Calculations on a neutral Ga vacancy (site 1 of 4) in La2NiGa10 [I4/mmm] (26-atom cell, from the pure elements) with PBEsol yield a formation energy of 0.60 eV. Calculations on Zn on the Cu site in SrCuAs [P63/mmc] (on 1 of 8 sublattice sites) with PBEsol yield a substitution energy of 0.37 eV. With HSE06, we obtain for Cl on the F site (6-fold site) in dipotassium tetrafluorozincate (K2ZnF4) [I4/mmm] (on 1 of 20 sublattice sites) a calculated widest gap near the Fermi level of 6.315 eV and a calculated gap between filled and empty levels of 6.315 eV. Calculations on Ga5AlP5As [P3m1] with M08-SO yield a calculated widest gap near the Fermi level of 3.686 eV and a calculated gap between filled and empty levels of 3.686 eV. With r²SCAN, we obtain for a neutral Si-on-C antisite (site 3 of 3) in SiC [Imm2] (30-atom cell) a mean outward shift of the defect site's first shell of neighbours of 0.288 Å and a largest shift of a host atom of 0.518 Å. With rev-vdW-DF2, we obtain for Al substituting for Mg in MgGa2Se2Te2 [P1] (1 in 5) (remark: doubtful: it includes the strain energy of another functional's geometry) a substitution energy of 1.33 eV. With PBEsol, we obtain for In2SbSe [C2/m] an elastic Debye temperature of 226.9 K. Calculations on a (110)-oriented surface of Au3In2Bi2 [C2/m] (12.2 Å slab) with optB88-vdW (remark: doubtful: it includes the strain energy of another functional's geometry) yield a surface energy of 0.64 J/m2. Calculations on a (100)-oriented surface of Mg2AgGaSe4 [I-42m] (14.9 Å slab) with PET-OMat-S (machine-learned potential) yield a surface energy of 0.61 J/m2. Calculations on Rb2MnF5 [P4/mmm] with rSCAN (remark: not the ground state; doubtful: it includes the strain energy of another functional's geometry) yield a formation energy of -2.99 eV/atom. With PBEsol, we obtain for Zr on the Cu site in delafossite copper(I) gallium oxide (14.3% Zr-doped) a net spin moment of the cell of 1.012 μB. Calculations on Ca2Co5Ge4 [C2/m] with PBEsol yield a density of states within about 0.4 eV of the Fermi level of 0.811 states/eV per atom, a spin polarisation near the Fermi level of -18.56 % and a largest spin moment on one atom of 0.609 μB. With HSE06, we obtain for a neutral O interstitial in LaCu7O12 [Im-3] (40-atom cell) a density of states within about 0.4 eV of the Fermi level of 0.228 states/eV per atom. With r²SCAN, we obtain for Ag5AuSn2 [Amm2] a mean distance from Ag to its 8 nearest neighbours of 2.940 Å. Calculations on Rh3BSn [P4/mbm] with SevenNet-0 (machine-learned potential) yield a volume of 14.2 Å³/atom. With r2SCAN+D3(BJ)-ATM, we obtain for a neutral La self-interstitial in LaTa4O12 [Im-3m] (34-atom supercell, referenced to the pure elements) a formation energy of -10.72 eV. With HSE06, we obtain for PtAu4Cu5 [P4/mmm] a density of states within about 0.2 eV of the Fermi level of 0.246 states/eV per atom. With HSE06, we obtain for Zn substituting for Ga (site 3 of 4) in In3Ga4PAs6 [Cm] (1 in 12) a calculated widest gap near the Fermi level of 0.520 eV and a calculated gap between filled and empty levels of 0.000 eV. Calculations on a (110)-oriented surface of magnesium tin nitride (MgSnN2) [I-42d] (3.4 Å slab) with HSE06 yield a calculated band gap of 2.25 eV. When bulk MgSnN2 (alloy, Fm-3m) is measured, the band gap is 2.3 eV. Calculations on the (100) surface of MgMnGe [P4/nmm] (9.6 Å film) with optB86b-vdW yield a density of states within about 0.2 eV of the Fermi level of 0.695 states/eV per atom, a spin polarisation near the Fermi level of -12.38 % and a largest spin moment on one atom of 2.718 μB. With rVV10, we obtain for an ultrathin sheet of Zr4SnSe10 [C2/m] (thickness of 2 layers) a calculated band gap of 0.21 eV. Calculations on Mn4CoNi15 [P4/mmm] with r2SCAN+rVV10 yield a density of states within about 0.4 eV of the Fermi level of 0.679 states/eV per atom, a spin polarisation near the Fermi level of -45.96 % and a largest spin moment on one atom of 3.648 μB. With r2SCAN+SOC, we obtain for P on the Se site in In3Se4 [P-43m] (on 1 of 16 sublattice sites) a density of states within about 0.4 eV of the Fermi level of 0.282 states/eV per atom. Calculations on Cu4ICl3 [P-43m] with SevenNet-0 (machine-learned potential) yield a transverse speed of sound in a polycrystal of 1.472 km/s and an elastic Debye temperature of 178.1 K.